Computed values

SnHg$_2$Se$_2$Te (space group Imm2)
functional: PET-MAD-S 1.6 (machine-learned potential)
lowest optical phonon at the zone centre (negative if imaginary): 23.53 cm⁻¹

CuTe, sheet, +0.5% biaxial strain in its plane
functional: PBEsol
lowest optical phonon at the zone centre (negative if imaginary): 69.61 cm⁻¹

SnCuBaO$_4$ (space group I4mm)
functional: SevenNet-l3i5 (machine-learned potential)
formation energy: -1.40 eV per atom

GaNi$_2$La$_2$As (space group Imm2), +0.5% biaxial strain in the (001) plane
functional: PBEsol
longest distance from Ga to its first shell of neighbours: 2.417 Å
strain normal to the (001) plane: -0.590 %

graphite (C) (space group P6$_3$/mmc), +3% biaxial strain in the (0001) plane, other dimensions held
functional: GFN1-xTB (tight binding)
remark: doubtful: differences from other cells or methods may come from unequal k-meshes, smearings or other settings; without LO-TO splitting
highest zone-center phonon: 1244 cm⁻¹
observed: unstrained C (hexagonal graphite, P63/mmc): highest zone-centre phonon 1588 cm⁻¹ (infrared spectroscopy)

Al$_3$Cu$_3$Ni$_2$ (space group C2/m), +3% biaxial strain in the (010) plane
functional: PBEsol
density of states within about 0.2 eV of the Fermi level: 0.344 states/eV per atom
energy relative to the unstrained cell: 10.17 meV/atom
mean in-plane stress, positive in tension: 4.056 GPa

Ti$_2$LaKO$_6$ (space group P4/mmm), -1% biaxial strain in the (001) plane
functional: LDA
electron effective mass: 0.57 electron masses

beta-tin Si (space group I41/amd)
functional: PET-OMat-S (machine-learned potential)
remark: without LO-TO splitting
highest zone-center phonon: 313 cm⁻¹
observed: Si (diamond, Fd-3m): highest zone-centre phonon 520.2 cm⁻¹ (single crystal, 298 K, Raman scattering)